Computed values

At the DFT (r2SCAN) level, Ga2MoN4 [R-3] shows a shear modulus μ of 53 GPa and a Young's modulus (Y) of 143 GPa.
At the rev-vdW-DF2 level, pilsenite (Bi4Te3) shows a formation energy of -0.17 eV per atom.
According to r2SCAN+U, VOCl [I4/m, no. 87] has a compression modulus of 67 GPa.
According to DFT (r2SCAN), Na4Zn3V3O12Cl [P6_3, no. 173] has a crystallographic density Dx of 2.51 g/cm³, a ΔE vs. competing phases of 18 meV atom⁻¹ and a cohesive energy Ec of 4.75 eV per atom.
At the HSEsol level, Ge17Si3Se36S4 [P222, no. 16] shows a theoretical bandgap of 1.91 eV.
At the r2SCAN+U level, FeF4 [Fdd2, no. 43] shows a compression modulus of 33 GPa.
At the DFT (r2SCAN) level, Rb6BaSi8O20 [P4/mbm, no. 127] shows a formation energy of -2.77 eV per atom.
According to DFT (r2SCAN), CuFeS2 [I-42d] has a shear modulus μ of 27 GPa and a Young's modulus (Y) of 73 GPa. When it is measured, the shear modulus is 26.94 GPa (tetragonal chalcopyrite, ceramic, 300 K, derived from ultrasonic sound velocities) and the Young's modulus is 69.9 GPa (tetragonal chalcopyrite, ceramic, 300 K, derived from ultrasonic sound velocities).
At the DFT (r2SCAN) level, Li5Pd4Pt [P-6m2, no. 187] shows a compression modulus of 95 GPa.
At the DFT (r2SCAN) level, NiCo2Te4 [C2/m] shows a mean atomic volume of 20.1 A^3/atom.
At the hybrid DFT (HSE06) level, Be3V2O8 [C2] (temperature: 300) shows a largest principal value of the lattice thermal conductivity tensor at room temperature (HSE06, phonon BTE) of 21.84 W/m-K, an average isotopically pure lattice thermal conductivity at room temperature (BTE, HSE06) of 20.05 W/m-K, a four-phonon scattering fraction for heat-carrying phonons at room temperature (BTE, HSE06) of 3.3 %, a MFP below which phonons contribute 50% of κ_lat at room temperature (HSE06, BTE) of 77.6 nm, a HSE06 lattice thermal conductivity in the a direction at room temperature from the phonon BTE of 19.42 W/m-K and a HSE06 phonon thermal conductivity in the b direction at room temperature from Boltzmann transport theory of 20.29 W/m-K.
At the perturbation theory (r2SCAN) level, Na2AgBi [Cmcm, no. 63] (temperature: 600, bands: hse06, carriers: electrons, doping: 19) shows a high-frequency dielectric constant used as input to AMSET of 12.9.